## lacunar spinel GaMo4S8 (F-43m)
HSE06+D3 results
calculated minimum vertical gap between the valence and conduction bands: 1.03 eV

## K2Si4O9 (P63/m)
PBE0 results
calculated minimum vertical gap between the valence and conduction bands: 7.71 eV

## alpha-O5V2, r2SCAN+rVV10 optimized structure
PBEsol-1/2 results
calculated minimum vertical gap between the valence and conduction bands: 3.10 eV
measured: smallest direct gap = 2.3 eV (powder, diffuse reflectance)

## hübnerite (MnO4W), at the r2SCAN+U geometry
G0W0@HSE06 results
calculated minimum vertical gap between the valence and conduction bands: 4.09 eV